First-principles data

According to rVV10, trigonal GeBi3SbTe7 (No. 156) has an average volume per atom of 34.4 A^3/atom.

At the PBE level, rhombohedral PdNi5 (No. 155) (ferromagnetic order) shows an average volume per atom of 11.7 A^3/atom.

At the PBEsol level, orthorhombic Ga2AlP3 (No. 44) shows an average volume per atom of 20.2 A^3/atom.

At the PBEsol level, FeSi-type OsSi (No. 198) shows an average volume per atom of 13.3 A^3/atom. When it is measured, the volume is 13.22 Å³/atom (diffraction).